First-principles data

Pt₃PdGe₂Si₂ (Pm, No. 6); PBEsol; mean distance from the Pd site to its 10 nearest neighbours: 2.694 Å
ordered K₀.₅Na₀.₅HTe (Pm, No. 6), +2.4% uniaxial strain parallel to [010]; PET-MAD-S 1.6 (machine-learned potential); energy relative to the unstrained cell: 0.579 meV/atom; uniaxial stress, positive in tension: 0.300 GPa
ordered Sc₀.₅Al₀.₅N (P4/mmm, No. 123), (110) plane strained biaxially by +1.6%, remaining dimensions unchanged; HSE03; calculated smallest direct gap: 1.651 eV
Co₂Ru₃Si₁₀ (I4/mmm, No. 139); r²SCAN+rVV10; density of states within about 0.4 eV of the Fermi level: 0.424 states/eV per atom
CdPbSTe (R3m, No. 160); PBEsol; formation energy: -0.39 eV per atom
cubic CsHgCl₃ (Pm3̄m, No. 221); PBE; volume: 31.5 Å³ per atom; vs observed: volume = 32.20 Å³/atom (diffraction)
L12 PaIr₃, (001) plane strained biaxially by +2.4%, remaining dimensions unchanged; PBEsol; calculated band gap: 0.00 eV
wurtzite CdSe (P6₃mc, No. 186), -3% uniaxial strain parallel to [0001]; PBE+D3; energy relative to the unstrained cell: 4.388 meV/atom; uniaxial stress, positive in tension: -1.503 GPa